DFT results

When CuFe2O6Sr3 (#123) is calculated with DFT-PBEsol, the ΔHf is -1.9 eV/atom.
When AlCo4Ti (#216) is calculated with DFT-PBE, the ΔHf is -0.3 eV/atom.
When SeSn (#221) is calculated with PET-OMAD-S (machine-learned potential), the ΔHf is -0.2 eV/atom. As measured, SeSn (Pnma) has a formation enthalpy of -89.96 kJ/mol.
We ran WC on PtCoSi (F-43m) (remark: doubtful: it includes the strain energy of another functional's geometry) and found that its ΔHf is -0.5 eV/atom.
When Co3O7P (#160) is calculated with PBE+U, the ΔHf is -1.7 eV/atom.
We ran PBE+D3(BJ) on MoNb2S8W (#25) and found that its ΔHf is -1.1 eV/atom.
We ran DFT (r2SCAN) on B2 NiTi (Pm-3m) and found that its ΔHf is -0.3 eV/atom. Measurements on NiTi (Pm-3m) find a formation enthalpy of -15.9 kcal/mol, or -0.345 eV/atom (CsCl type, 298 K).
When Al10RhTi5 (#99) is calculated with DFT-PBEsol, the ΔHf is -0.5 eV/atom.
We ran DFT-PBE on ordered Sn0.5Ge0.25Si0.25 (#160) and found that its ΔHf is 0.1 eV/atom.
When Mn2O5Sr2 (#123) (started as Cmmm) is calculated with SCAN (remark: not the ground state; doubtful: it includes the strain energy of another functional's geometry), the ΔHf is -2.6 eV/atom.
We ran rSCAN on CSiSnV (#25) (remark: not the ground state; doubtful: it includes the strain energy of another functional's geometry) and found that its ΔHf is 0.6 eV/atom.
When ReS2Se2Ta (#156) is calculated with PBE+D3(BJ), the ΔHf is -0.6 eV/atom.